{"formula": "rhombohedral ordered LiTa0.5Nb0.5O3", "sg": "R3, No. 146", "case": "+0.75% (0001) biaxial strain", "xc": "PBE", "volume [Å³ per atom]": 11.0}
{"formula": "tetragonal Ag3 Cu3 Sn2", "sg": "P4mm, No. 99", "case": "-4.5% (001) biaxial strain", "xc": "PBE", "density of states within about 0.2 eV of the Fermi level [states/eV per atom]": 0.282, "mean in-plane stress, positive in tension [GPa]": -2.101}
{"formula": "trigonal Mo1 N2 Ti1", "sg": "P3m1, No. 156", "xc": "LDA", "density of states within about 0.4 eV of the Fermi level [states/eV per atom]": 0.521, "largest spin moment on one atom [μB]": 0.000}
{"formula": "Chevrel-phase LiMo6Se8", "xc": "PET-OMat-S (machine-learned potential)", "volume [Å³ per atom]": 21.0}
{"formula": "rutile NiF2", "sg": "P42/mnm, No. 136", "xc": "SevenNet-l3i5 (machine-learned potential)", "volume [Å³ per atom]": 11.5, "experimental value": "volume = 11.11 Å³/atom (diffraction)"}
{"formula": "monoclinic Al1 As2 Ga2 Sb1", "sg": "Cm, No. 8", "case": "-2% (001) biaxial strain", "xc": "r2SCAN", "remark": "doubtful", "mean electron mass [electron masses]": 0.08}
{"formula": "rhombohedral ordered InAs0.5Sb0.5", "sg": "R-3m, No. 166", "xc": "PBE", "lattice constant a [Å]": 4.123, "lattice constant c [Å]": 21.51, "density [g/cm³]": 6.707, "mean distance to the nearest neighbour [Å]": 2.927}
{"formula": "cubic F6 K2 Ni1", "sg": "Fm-3m, No. 225", "xc": "r2SCAN", "remark": "doubtful", "hole mass (harmonic mean over directions) [m_e]": 8.268}
{"formula": "hexagonal Al1 B7 P8", "sg": "P-6m2, No. 187", "case": "at 6 GPa", "xc": "GFN1-xTB (tight binding)", "volume [Å³ per atom]": 14.5}
{"formula": "hexagonal Ga1 Ni6 Sn1", "sg": "P-6m2, No. 187", "case": "+3.6% (0001) biaxial strain", "xc": "PBE", "energy relative to the unstrained cell [meV/atom]": 25.34, "mean in-plane stress, positive in tension [GPa]": 8.848}
{"formula": "rock-salt RbCl", "sg": "Fm-3m, No. 225", "xc": "r2SCAN", "theoretical band gap [eV]": 5.56, "experimental value": "band gap = 8.3 eV"}
{"formula": "orthorhombic Nb1 Zr1", "sg": "Cmmm, No. 65", "xc": "r2SCAN", "theoretical band gap [eV]": 0.00}